First-principles data

GW (G₀W₀@HSE06) run on In3Ga2P2Sb3 in C2, ε_biax = +1.6% in the (010) plane, all other strains zero finished: calculated minimum direct energy gap = 0.740 eV
WC run on sphalerite-type CdSe, +3% (111) biaxial strain finished: energy difference ΔE with respect to the unstrained lattice = 12.96 meV per atom, average of the two in-plane principal stresses (tension taken as positive) = 2.417 GPa
DFT (PBEsol) run on NbAlW10 in P-1 finished: mean atomic volume = 15.7 Å3/atom
PBEsol on HSE06 bands + spin-orbit coupling run on GaBP2 in R3m finished: hole drift mobility μp (⊥ c, T = 300 K) = 769.3 cm²/Vs, in-plane averaged hole mobility μh (strained plane, T = 300 K) = 518.9 cm²/Vs, hole mobility perpendicular to the strained plane at room temperature = 769.3 cm²/Vs
AM05 run on Ga4PAsSb2 in Pmm2 finished: wavenumber of the lowest-lying optical phonon at the Brillouin zone centre (negative if imaginary) = 55.96 cm-1
HSEsol run on Zr4Mo in I4/m, in the unit cell of Ti4Mo finished: calculated bandgap energy = 0.00 eV
r2SCAN meta-GGA run on Ti2TaW5 in C2/m, +1.5% (001) biaxial strain finished: maximum first-shell bond length around tantalum = 2.805 Å, out-of-plane strain normal to (001) = -1.752 %
SevenNet-l3i5 (machine-learned potential) run on Fe6AlGaGe4 in Immm finished: Hill-averaged shear modulus GH = 58.23 GPa, Young's modulus E in the Hill approximation = 152.2 GPa, highest Gamma-point phonon wavenumber of the calculated cell = 277.6 cm-1, energy of mixing ΔE_mix (reference states: Fe3GaGe2 and Fe3AlGe2, both in space group P6/mmm) = -1.155 meV per atom, ν_VRH = 0.307, longitudinal acoustic velocity (polycrystalline average) = 5.530 km/s
HSE06 hybrid DFT run on Ag3AuSe2 in R32, -1% [11-20] uniaxial strain finished: mean atomic volume = 22.6 Å3/atom [experimental value: unstrained Ag3AuSe2 (I4132): volume = 20.52 Å³/atom (diffraction)]
r2SCAN meta-GGA run on MgPd2 in Fd-3m finished: mean atomic volume = 16.9 Å3/atom
PET-OMAD-S (machine-learned potential) run on zircon-type LuPO4 finished: B0 = 116 GPa [experimental value: bulk modulus = 184 GPa (powder, high-pressure X-ray diffraction)]
r2SCAN+D3(BJ) run on 2H-WSe2, +1.5% (0001) biaxial strain finished: mean atomic volume = 21.0 Å3/atom [experimental value: unstrained WSe2 (P63/mmc): volume = 20.15 Å³/atom (diffraction)]